BiGaO3 (Pm-3m) was studied in GGA-PBEsol (remark: doubtful), where its hole effective mass (harmonic mean over directions) equals 1.289 m0.
Within PET-MAD-S 1.6 (machine-learned potential), hexagonal TaGe (P63/mmc) is found to have a volume per atom of 21.6 Å3/atom.
trigonal Au3CsSe2 (P-3m1) (-1.5% biaxial strain in the (10-10) plane) was studied in r²SCAN, where its calculated VBM–CBM gap equals 2.13 eV.
Within r²SCAN, monoclinic NiCo3RuSi10 (Cm) (+2% uniaxial strain along [010]) is found to have an electronic DOS in a window of about ±0.4 eV centered on the Fermi energy of 0.333 states/eV per atom, a strain energy Es of 2.790 meV per atom and a uniaxial tensile stress (negative in compression) of 3.537 GPa.
Within GGA-PBE, CrTaS4 (Cmmm) (+0.75% uniaxial strain along [010]) is found to have an electronic DOS in a window of about ±0.2 eV centered on the Fermi energy of 0.379 states/eV per atom, a near-EF spin polarization of 53.12 % and a max. atomic spin moment ms of 2.571 Bohr magnetons.
cubic Ca2OsKO6 (Fm-3m) was studied in GGA-PBE, where its electronic DOS in a window of about ±0.2 eV centered on the Fermi energy equals 0.468 states/eV per atom, its near-EF spin polarization equals 32.86 % and its max. atomic spin moment ms equals 0.362 Bohr magnetons.
4H-SiC (P63mc) (-0.75% biaxial strain in the (0001) plane) was studied in GFN1-xTB (tight binding), where its calculated VBM–CBM gap equals 2.37 eV. In experiments on unstrained SiC (4H polytype, P63mc), the band gap is 3.26 eV.
A two-dimensional structure of Bi3SbTe6 was studied in GGA-PBE, where its valence band maximum below the vacuum level equals 5.28 eV.
Within PET-MAD-S 1.6 (machine-learned potential), tetragonal TiCdCu2S4 (I-42m) (-2.25% biaxial strain in the (110) plane) is found to have a min. optical phonon freq. at Γ (imag. as negative) of 56.21 cm^-1.
Within r2SCAN0, Mg2SnSiO6 (R3) is found to have a calculated VBM–CBM gap of 6.58 eV.
orthorhombic hafnium(IV) silicate (HfSiO4) (Cmmm) (+1.5% shear strain between [010] and [100]) was studied in SevenNet-l3i5 (machine-learned potential), where its strain energy Es equals 0.495 meV per atom and its shear stress equals 1.024 GPa.
Within PET-OMat-S (machine-learned potential), trigonal Ni5CoO6 (P-3m1) is found to have a volume per atom of 9.5 Å3/atom.
tetragonal BaTiO3 (P4mm) was studied in rigid-ion Morse (force field), where its energy difference ΔE with respect to the Pm-3m phase equals 0.00 meV per atom.
trigonal Zr3S2Se4 (P-3m1) was studied in r2SCAN+D3(BJ), where its density equals 4.909 g/cm3, its average nearest-neighbor distance equals 2.647 Å, its lattice constant a equals 3.747 Å, its c equals 18.18 Å and its average distance from the Zr site to its 6 nearest neighbors equals 2.647 Å.
A sheet of GeSnSe4 was studied in WC, where its EA equals 5.52 eV.
orthorhombic GaB7N4P4 (Pmm2) was studied in DFT-LDA (remark: doubtful: it includes the strain energy of another functional's geometry), where its formation energy from the elements equals -0.44 eV atom⁻¹.